Computed values

With r2SCAN, we obtain for Pt$_{3}$Mn$_{2}$La (P6/mmm) a volume of 18.5 Å³ per atom.

Calculations on InGaSe3 (P21/m) with r2SCAN+rVV10 yield a volume of 26.4 Å³ per atom.

Calculations on TiBaO$_{3}$ (C2/c) with r2SCAN yield a volume of 15.8 Å³ per atom. When TiBaO3 (R3m) is measured, the volume is 12.85 Å³/atom (diffraction).

Calculations on BiMg$_{5}$Sb$_{2}$ (Immm) with r2SCAN+rVV10 yield a volume of 25.1 Å³ per atom.

With r2SCAN, we obtain for Pd$_{6}$AcRbO$_{8}$ (Pm$\bar{3}$) a volume of 13.1 Å³ per atom.

Calculations on KIF$_{4}$ (I4/mcm) with r2SCAN yield a volume of 19.0 Å³ per atom.

With r2SCAN+rVV10, we obtain for RbPbBr3 (Pnma) a volume of 34.6 Å³ per atom.

Calculations on MoNbGe (Pnma) with r2SCAN yield a volume of 16.1 Å³ per atom.

Calculations on CsBa(O2)2 (I41/amd) with r2SCAN yield a volume of 20.2 Å³ per atom.

With r2SCAN, we obtain for InScTeO$_{6}$ (P$\bar{3}$1c) a volume of 12.1 Å³ per atom.

Calculations on V$_{4}$Cr$_{2}$S$_{9}$ (C2/c) with r2SCAN yield a volume of 17.2 Å³ per atom.

Calculations on ZnCu$_{3}$Ge (R$\bar{3}$m) with r2SCAN yield a volume of 13.9 Å³ per atom.

With r2SCAN, we obtain for InMg$_{5}$ (Cmmm) a volume of 22.4 Å³ per atom.

With r2SCAN, we obtain for InTaHf$_{2}$C$_{2}$ (P6$_{3}$/mmc) a volume of 15.2 Å³ per atom.

With r2SCAN+U, we obtain for UMgCsF$_{6}$ (Imma) a volume of 17.2 Å³ per atom.

Calculations on Co$_{2}$LiNaCl$_{6}$ (C2/c) with r2SCAN+U+rVV10 yield a volume of 22.5 Å³ per atom.

With r2SCAN+rVV10, we obtain for NbLiRb$_{2}$Te$_{4}$ (Fddd) a volume of 37.9 Å³ per atom.

Calculations on Pt$_{2}$Ni (Pm) with r2SCAN yield a volume of 14.0 Å³ per atom.

With r2SCAN, we obtain for La8CoCu2 (C2/m) a volume of 29.4 Å³ per atom.

Calculations on SnTiTlCl$_{6}$ (C2/c) with r2SCAN+U+rVV10 yield a volume of 29.0 Å³ per atom.

With r2SCAN+rVV10, we obtain for C$_{6}$H$_{13}$ClN$_{2}$ (Cmc2$_{1}$) a volume of 8.0 Å³ per atom. Experiment gives it a volume of 8.37 Å³/atom (120 K, diffraction).

With r2SCAN, we obtain for Mg5I2O12 (P1) a volume of 10.8 Å³ per atom.

Calculations on AgCa$_{2}$TeO$_{6}$ (P1) with r2SCAN yield a volume of 13.3 Å³ per atom.

With r2SCAN+rVV10, we obtain for Y$_{4}$Te$_{3}$Se (Cmmm) a volume of 27.7 Å³ per atom.